Within r²SCAN+D3(BJ), Ga2SeS (space group P21/m) is found to have a volume of 23.1 Å³ per atom.
Within DFT (LDA), gallium hydride (Ga5H9) (space group I4mm, No. 107) (at 2 gigapascals) is found to have a volume of 12.6 Å³ per atom.
Within DFT-PBEsol, vanadium molybdenum silicide (V4MoSi3) (space group I4/mcm, No. 140) is found to have a volume of 13.1 Å³ per atom.
Within DFT-PBEsol, copper cadmium aluminum selenide (CuCdAlSe3) (space group Cm, No. 8) is found to have a volume of 23.5 Å³ per atom.
L12 NbCo3 (space group Pm-3m, No. 221) (uniaxial strain ∥ [001]: +0.8%) was studied in N12, where its volume equals 11.6 Å³ per atom.
Within DFT (r2SCAN), CuIn4GaO8 (space group F-43m) is found to have a volume of 12.8 Å³ per atom.
Within DFT (r2SCAN), CrSb2O6 (space group P42/mnm) is found to have a volume of 11.6 Å³ per atom.
C1 O2 (space group Pnma, No. 62) was studied in HSE06+D3, where its volume equals 15.3 Å³ per atom. As measured, C1 O2 (Pa-3) has a volume of 14.82 Å³/atom (150 K, diffraction).